Computed values

DFT (PBEsol) gives YCu2Sn2 (P4/nmm) (+1% biaxial strain in the (001) plane) a strain energy E_s of 1.506 meV per atom and a mean biaxial stress (tension positive) of 1.158 GPa. DFT (PBEsol) gives Sr2LiAuO4 (P4/mmm) a K_0 of 97 GPa. rVV10 gives C11H20N2S3 (P1) a volume per atom of 10 Å³/atom. hybrid DFT (HSE06) predicts that Zr4NiIrGe2Si2 (Cm) has a calculated E_gap of 0.0 eV. DFT (r2SCAN) predicts that YSc2S3 (P-3m1) (-3% uniaxial strain along [11-20]) has a density of states within about 0.2 eV of the Fermi energy of 0.461 states/eV per atom, a strain energy E_s of 5.933 meV per atom and a uniaxial stress (tension positive) of -3.312 GPa. DFT (PBEsol) predicts that MnFeCo3Ni3 (Cccm) (+1% biaxial strain in the (001) plane) has a volume per atom of 11 Å³/atom. OFR2 gives FeTi2Ga2 (P4/mbm) (+3% biaxial strain in the (001) plane, other dimensions held) a density of states within about 0.2 eV of the Fermi energy of 0.662 states/eV per atom, a spin polarisation in the vicinity of the Fermi level of 4.73 % and a max. atomic spin moment m_s of 2.228 Bohr magnetons. rMS-RPBEl gives C9Fe3O9Te2 (P-1) (at 1 GPa) an electron effective mass of 4.18 m_0. PBEsol+DMFT gives PdSiP2 (Ima2) a largest lasting magnetic moment of any d shell in the paramagnetic regime of 0.032 Bohr magnetons, a maximum instantaneous local moment of a d shell of 0.827 Bohr magnetons and a mass enhancement m*/m of 1.026. HSE06+D3(BJ) predicts that C28H20F4N6 (P21/m) (at 3 GPa) has a calculated E_gap of 0.2 eV. In the lab, C28H20F4N6 (P21/m) at ambient pressure shows an optical gap of 0.81 eV (optical charge-transfer band). DFT (PBEsol) predicts that SrCoPdO6 (P-31m) has a max. atomic spin moment m_s of 1.134 Bohr magnetons. vdW-DF2 predicts that ScCo3B2 (P6/mmm) has a formation energy of -0.4 eV atom⁻¹. PET-OMat-S (machine-learned potential) predicts that Pd4GeSi (P4/mmm) has a lowest optical phonon frequency at Γ (imaginary shown as negative) of 102.4 1/cm. PET-MAD-S 1.6 (machine-learned potential) gives potassium hexafluorotechnetate(IV) (K2TcF6) (P-3m1) a formation energy of -2.7 eV atom⁻¹. rVV10 gives Hf3AuN (Pm-3m) a lowest optical phonon frequency at Γ (imaginary shown as negative) of 79.18 1/cm. BLYP predicts that MgY (Pm-3m) (on the lattice of MgLa) has a density of states within about 0.2 eV of the Fermi energy of 1.441 states/eV per atom, an average band velocity magnitude at E_F of 2.674 10⁵ m/s, an isotropic shear modulus μ (Hill approximation) of 13.44 GPa, an E_VRH of 33.01 GPa, a second-order elastic constant C11 of 26.96 GPa and a second-order elastic constant C12 of 16.82 GPa. Experimentally, unstrained MgY (Pm-3m) has a shear modulus of 26.8 GPa (Voigt average from measured stiffnesses), a C11 of 53.3 GPa and a C12 of 36.4 GPa. hybrid DFT (HSE06) predicts that neptunium nitride (NpN) (Fm-3m) has a density of states within about 0.2 eV of the Fermi energy of 0.468 states/eV per atom, a spin polarisation in the vicinity of the Fermi level of 47.27 % and a max. atomic spin moment m_s of 2.999 Bohr magnetons. Measurements on NpN (Fm-3m) find an ordered moment of 1.4 μB (polycrystal, for Np). r2SCAN+D3(BJ) predicts that CuSnSb (F-43m) has a volume per atom of 23 Å³/atom. DFT (r2SCAN) gives YSc2In2N5 (R3m) (+2.25% uniaxial strain along [0001]) a calculated direct band gap of 1.975 eV. GW (G0W0 from r2SCAN) predicts that ordered Hf0.5Zr0.5Si2C3 (Cm) (+2% biaxial strain in the (001) plane, other dimensions held) has a calculated direct band gap of 1.087 eV. vdW-DF-cx gives CdCuMg2O4 (Pmm2) a magnetization M of 0.0 μB per atom. v2-sregTM gives SNF3 (Pnma) (at 2 GPa) a calculated E_gap of 4.8 eV. HSE06+BSE gives gamma-tellurium dioxide (P212121) (+1% uniaxial strain along [001]) a median energy of optical transitions of 6.206 eV. PET-OMat-S (machine-learned potential) predicts that MgSn4Se5 (R-3m) has a K_0 of 49 GPa.